Cu2Ag (space group P-3m1, No. 164) by vdW-DF-cx -> formation energy 0.13 eV atom⁻¹
rutile TiO2 (space group P42/mnm), +1% biaxial strain in the (001) plane by GGA-PBEsol -> average ε_∞ 7.901, long-wavelength refractive index n_∞ averaged over polarisation directions 2.811; vs observed: unstrained TiO2 (rutile, P42/mnm): electronic permittivity = 7.37 (weighted mean over directions), refractive index = 2.616 (at 589 nm, lower of two principal indices)
AlBN2 (space group P-4m2, No. 115), under biaxial strain of +2% in the (100) plane by PBEsol+D3 -> calculated bandgap energy 2.80 eV
Y2PCl3 (space group P4/mmm), +3% uniaxial strain along [110] by GGA-PBEsol -> mean transverse normal strain -0.660 %
GaIn5Te2Se4, sheet, biaxially strained in plane by +3% by GGA-PBEsol -> E_strained − E_unstrained 11.26 meV per atom, average in-plane stress σ_2D (+ tensile, − compressive) 1.776 N/m, m_h* (harmonic average over directions) 2.665 mₑ
bcc tungsten by GGA-PBEsol -> mean density of states in a window of roughly ±0.2 eV centred on E_F 0.459 states/eV per atom, Fermi velocity averaged over the Fermi surface 7.958 10⁵ m/s
ZrCuBaO4 (space group I4mm, No. 107) by GGA-PBEsol -> a-axis lattice constant 3.796 Å, c lattice constant 12.92 Å, ρ 6.353 g/cm3, nearest-neighbor distance averaged over all atoms 2.088 Å, shortest O–neighbor distance in the first coordination shell 1.898 Å, distance from oxygen to the furthest atom in its first coordination sphere 2.116 Å
Ge2SSe, sheet, biaxially strained in plane by +2.4% by GGA-PBE -> E_strained − E_unstrained 6.267 meV per atom, average in-plane stress σ_2D (+ tensile, − compressive) 1.017 N/m
NiPt3Ge2Si2 (space group Pm, No. 6), under biaxial strain of +0.8% in the (010) plane by GGA-PBE -> volume 15.5 Å^3/atom
B27 titanium monosilicide, uniaxially strained by -3.6% along [100] by WC -> mean density of states in a window of roughly ±0.2 eV centred on E_F 0.290 states/eV per atom
B2 rhodium aluminide by GGA-PBE -> Fermi velocity averaged over the Fermi surface 5.114 10⁵ m/s
Mn3Fe2RuAs3 (space group Amm2), +1.6% uniaxial strain along [100] by GGA-PBE -> mean density of states in a window of roughly ±0.2 eV centred on E_F 0.446 states/eV per atom, spin polarization near the Fermi level -46.64 %, largest local spin magnetic moment μ_spin 3.168 μ_B, E_strained − E_unstrained 0.813 meV per atom, uniaxial normal stress (compression negative) 1.320 GPa
ZrTeO4 (space group Cmmm, No. 65) by r2SCANh -> calculated E_g (direct) 2.608 eV
SnRu2PbO6 (space group P4/mmm, No. 123) by r²SCAN -> mean density of states in a window of roughly ±0.2 eV centred on E_F 0.935 states/eV per atom
SnGeBi2Te5 (space group R3m, No. 160) by LDA (remark: without LO-TO splitting) -> highest-frequency Γ mode without LO–TO splitting 170 cm⁻¹
corundum-type In2O3 (space group R-3c), +1% biaxial strain in the (10-10) plane by SevenNet-0 (machine-learned potential) -> E_strained − E_unstrained 1.635 meV per atom, mean biaxial stress (tension positive) 1.974 GPa
TlGaBi2 (space group P4/mmm), at 3 GPa by GGA-PBE -> a-axis lattice constant 4.751 Å, c lattice constant 4.915 Å, ρ 10.36 g/cm3, nearest-neighbor distance averaged over all atoms 3.359 Å, shortest Tl–neighbor distance in the first coordination shell 3.359 Å, distance from thallium to the furthest atom in its first coordination sphere 3.418 Å
L10 MnIr, under biaxial strain of +1.2% in the (110) plane by GGA-PBE -> out-of-plane strain normal to (110) -0.858 %
ZnCdSSe (space group P3m1, No. 156), at the lattice parameters of MgZnSSe by LDA -> CBM effective mass 0.11 mₑ
Sr2GeTe3 (space group P-3m1, No. 164) by SevenNet-0 (machine-learned potential) -> G_Hill 19.28 GPa, modulus of elasticity (Hill average) 48.21 GPa, Poisson's ratio from the Hill-averaged bulk and shear moduli 0.251, aggregate compressional wave velocity V_P 3.357 km/s, polycrystalline transverse sound velocity 1.937 km/s, elastic Debye temperature θ_D 197.7 K
MoZr3C4 (space group C2/m, No. 12), under uniaxial strain of +4.5% in the [001] direction, other dimensions fixed by revPBE -> calculated bandgap energy 0.00 eV
SnMo6S8 (space group R-3, No. 148) by GGA-PBE (remark: doubtful) -> mean density of states in a window of roughly ±0.4 eV centred on E_F 0.495 states/eV per atom
Ga2NSb (space group R3m) by GGA-PBEsol -> mean density of states in a window of roughly ±0.2 eV centred on E_F 0.399 states/eV per atom, Fermi velocity averaged over the Fermi surface 5.978 10⁵ m/s
MgH2MoO5 (space group P-1, No. 2), uniaxially strained by -1% along [001] by MACE-MPA-0+D3(BJ) (machine-learned potential) -> volume 12.1 Å^3/atom; vs observed: unstrained MgH2MoO5 (P-1): volume = 11.79 Å³/atom (diffraction)
wurtzite gallium nitride, under biaxial strain of +3% in the (0001) plane, other dimensions fixed by GLLB-SC -> m_h* (harmonic average over directions) 0.368 mₑ; vs observed: unstrained GaN (P63mc): hole mass = 0.6 m_e (density-of-states)
manganese sulfide (space group R-3m, No. 166), under biaxial strain of +1.6% in the (0001) plane by RPBE -> net spin moment 0.00 μB per atom
MoWTe4 (space group P-6m2, No. 187) by LDA -> volume 23.8 Å^3/atom
NiPtCoFe (space group Pmmm, No. 47), under biaxial strain of +2.4% in the (010) plane, other dimensions fixed by LDA -> net spin moment 1.39 μB per atom; vs observed: unstrained NiPtCoFe (alloy, Fm-3m): saturation moment per atom = 1.452 μB (50 K, isothermal magnetization)
Mo2W2S5Se3, sheet, uniaxial strain of +3.6% in the sheet plane, transverse to the shortest primitive vector, no Poisson relaxation by MS2 (remark: doubtful) -> conduction band minimum below the vacuum level 4.12 eV
YTaO4 (space group P21), +2.4% biaxial strain in the (001) plane, other dimensions held by GGA-PBE (remark: doubtful: it includes the strain energy of another functional's geometry) -> E_strained − E_unstrained -2.902 meV per atom
TiPbN2 (space group P4/nmm, No. 129) by B3LYP -> calculated E_g (direct) 1.769 eV
SnGeSiO6 (space group P2, No. 3) by rigid-ion Morse (force field) -> volume 18.0 Å^3/atom